Calculated properties

tetragonal CdZn<sub>2</sub>SSe<sub>2</sub> (#119)
functional: hybrid DFT (HSE06)
calculated smallest direct gap: 2.101 eV

hexagonal intermetallic K<sub>2</sub>NaBi (#194)
functional: hybrid DFT (HSE06)
calculated smallest direct gap: 0.407 eV

monoclinic niobium tin sulfide (Nb<sub>2</sub>Sn<sub>3</sub>S<sub>10</sub>) (#12), sheet, 2 layers
functional: rev-vdW-DF2
calculated smallest direct gap: 0.487 eV

tetragonal magnesium beryllium zinc oxide (MgBeZn<sub>2</sub>O<sub>4</sub>) (#121), (100) surface plane, 8.8 Å film
functional: hybrid DFT (HSE06)
calculated smallest direct gap: 2.061 eV

orthorhombic MgPb<sub>4</sub>S<sub>4</sub>Se (#44)
functional: DFT (r2SCAN)
calculated smallest direct gap: 1.028 eV

orthorhombic ordered Hg<sub>0.5</sub>Zn<sub>0.5</sub>Se (#33), (100) surface plane, 7.2 Å film
functional: DFT-PBEsol
calculated smallest direct gap: 1.057 eV

orthorhombic ordered K<sub>0.6</sub>Na<sub>0.4</sub>I (#71), (010) surface plane, 10.3 Å film
functional: HSE12s
calculated smallest direct gap: 4.804 eV

orthorhombic ordered Mg<sub>0.5</sub>Zn<sub>0.5</sub>O (#51), (100) surface plane, 6.4 Å film
functional: DFT (LDA)
calculated smallest direct gap: 2.300 eV
experiment: Mg0.5Zn0.5O (alloy, P63mc): band gap = 4.5 eV (film)